When a (100) slab of Ga2AlPAs2 [I-4m2, No. 119] (film 7.9 angstroms in thickness) is calculated with PBE+D3, the computed E_gap is 1.08 eV.
We ran HSE06@PBE on Ga2TaNbO8 [I-42d] and found that its computed E_gap is 4.07 eV.
We ran WC on InGa3C3 [P-6m2] and found that its computed E_gap is 0.00 eV.
We ran HSEsol on a (10-10) slab of 4H-zinc monosulfide (film 10.0 angstroms in thickness) and found that its computed E_gap is 2.95 eV. In the lab, bulk ZnS (4H, P63mc) shows a band gap of 3.85 eV.
We ran GGA-PBEsol on the (10-10) surface of Al2InGa3Sb6 [P31m] (6.6 Å film) and found that its computed E_gap is 0.49 eV.
We ran GGA-PBEsol on the (110) surface of Mn2AuAl [Pmmm] (6.7 Å film) and found that its computed E_gap is 0.00 eV.
When Cd2PI [P3m1, No. 156] is calculated with GGA-PBEsol (remark: doubtful: the gap is so narrow that the bands may be crossed or inverted), the computed E_gap is 0.04 eV.
We ran LDA on InGaPAs [Pmm2, No. 25] and found that its computed E_gap is 0.31 eV.
When the (111) surface of fluorite-type CoSi2 [Fm-3m] (18.3 Å film) is calculated with GGA-PBEsol, the computed E_gap is 0.00 eV.
We ran GLLB-SC on a free-standing 2D crystal of MoSeTe [C2/m, No. 12] (2L) and found that its computed E_gap is 1.45 eV.
We ran HSE06@PBE on a free-standing 2D crystal of InGaS2 [R3m, No. 160] (1 layer thick) and found that its computed E_gap is 2.84 eV.
We ran HSE06+D3(BJ) on a free-standing 2D crystal of tetradymite-type Sb2SeTe2 [R-3m, No. 166] (1 layer thick) and found that its computed E_gap is 0.99 eV. Measurements on bulk Sb2SeTe2 (R-3m) find a band gap of 0.34 eV (296 K, optical transmission).
When a (11-20) slab of PbAl2HfO6 [P-3m1, No. 164] (film 7.0 angstroms in thickness) is calculated with HSE, the computed E_gap is 2.86 eV.
When the (111) surface of Ta [Im-3m] (13.3 Å film) is calculated with r²SCAN, the computed E_gap is 0.00 eV. As measured, bulk Ta (Im-3m) has a band gap of 0 eV (a metal, no gap).
We ran optB86b-vdW on germanium(IV) selenide (GeSe2) [P-3m1, No. 164] and found that its computed E_gap is 0.00 eV. When GeSe2 (amorphous) is measured, the optical gap is 2.2 eV (optical absorption).
We ran GGA-PBEsol on a (11-20) slab of TlYS2 [R-3m, No. 166] (film 7.9 angstroms in thickness) and found that its computed E_gap is 1.80 eV.